anti-CdI2-type silver oxide, +3% biaxial strain in the (0001) plane by PET-MAD-S 1.6 (machine-learned potential) → atomic volume 14.5 Å³ per atom [measured: unstrained Ag2O (Pn-3m): volume = 17.98 Å³/atom (diffraction)]
bismuth antimonide [P6$_3$mc, hexagonal] by PBE+D3 → atomic volume 41.4 Å³ per atom
AlGaN$_2$ [R-3m, rhombohedral] by PBEsol → atomic volume 9.0 Å³ per atom
SnGe [R-3m], +2% biaxial strain in the (0001) plane by LDA → atomic volume 28.3 Å³ per atom
ScInN$_2$ [P3m1, trigonal], +2.4% biaxial strain in the (0001) plane by PBE → atomic volume 15.5 Å³ per atom
Sn5Ge3Si4 [P3m1], -1.5% uniaxial strain along [1-100] by PET-OMat-S (machine-learned potential) → atomic volume 27.4 Å³ per atom
Mg3Al4 [C2/m], +1% biaxial strain in the (001) plane by PET-MAD-S 1.6 (machine-learned potential) → atomic volume 18.5 Å³ per atom
Mn3Co2Ni7 [P2/m], -1.6% biaxial strain in the (001) plane by MACE-MPA-0 (machine-learned potential) → atomic volume 11.2 Å³ per atom
InBAs$_2$ [P3m1, trigonal] by PBE+D3 → atomic volume 20.9 Å³ per atom
W$_2$ReO$_9$ [Cmmm, orthorhombic] by LDA → atomic volume 13.3 Å³ per atom
Ga$_2$TeSe [P3m1, trigonal], +1.6% uniaxial strain along [11-20] by MACE-MPA-0+D3(BJ) (machine-learned potential) → atomic volume 27.1 Å³ per atom
NaBiO$_2$ [R-3m, rhombohedral] by LDA → atomic volume 14.6 Å³ per atom [measured: NaBiO2 (C2/c): volume = 15.60 Å³/atom (diffraction)]